First-principles data

MACE-MPA-0 (machine-learned potential) run on TaV3Mn2Os2 [I4mm, #107] finished: G_Hill = 98.72 GPa, modulus of elasticity (Hill average) = 264.2 GPa, highest zone-center phonon frequency of the computed cell = 298.7 1/cm, mixing energy relative to Ta2MnOs and V2MnOs in the P4/mmm structure = 32.45 meV atom⁻¹, Poisson's ratio (Voigt–Reuss–Hill average) = 0.338, isotropic aggregate VP = 5.644 km/s
WC run on 9R-BaRuO3 [R-3m, #166] finished: density of states within about 0.4 eV of the Fermi energy = 0.600 states/eV per atom
PBEsol+DMFT run on KMnF3 [Pnma] (remark: not the ground state) finished: max. long-lived d moment (PM state) = 4.915 Bohr magnetons, max. instantaneous d moment = 4.923 Bohr magnetons
hybrid DFT (HSE06) run on Sc2Pt4AlGe [Amm2, #38], (010) facet, 8.8 Å film (remark: doubtful: it includes the strain energy of another functional's geometry) finished: E_surf = 1.80 J m-2
DFT (r2SCAN) run on Ti3MoSi4 [Cmc21, #36], (010) facet, 9.9 Å film finished: E_surf = 2.43 J m-2
r²SCAN+rVV10 run on TaCo2Al5 [I4/mmm, #139], (100) facet, 9.7 Å film finished: calculated band gap Eg = 0.00 eV
DFT (PBEsol) run on CuRh2O4 [Fd-3m, #227] finished: density of states within about 0.4 eV of the Fermi energy = 0.891 states/eV per atom, DOS spin polarization near EF = -17.12 %, maximum site-projected spin moment = 0.216 Bohr magnetons [experiment: CuRh2O4 (I41/amd): ordered moment = 0.56 μB (for Cu, reduced by quantum fluctuations, at 4 K, by neutron diffraction, on a powder)]
HISS run on YCu2Si2, (100) film, about 8 Å thick finished: density of states within about 0.2 eV of the Fermi energy = 0.282 states/eV per atom
SevenNet-l3i5 (machine-learned potential) run on AlB2-type MgB2 [P6/mmm, #191] finished: volume = 9.6 Å³ per atom [experiment: volume = 9.68 Å³/atom (diffraction)]
hybrid DFT (HSE06) run on Sc3Pt2In [P4/mmm, #123], (110) facet, 9.3 Å film finished: density of states within about 0.2 eV of the Fermi energy = 0.453 states/eV per atom
DFT (PBEsol) run on ZrAuZn2 [F-43m], Cd substituting for Zn (next to 4 Au and 4 Zn), 1 in 16 finished: substitutional energy = 0.10 eV
r²SCAN+rVV10 run on WTi2SiC4 [P3m1, #156], Ta replacing W, 1 in 4 finished: density of states within about 0.4 eV of the Fermi energy = 0.245 states/eV per atom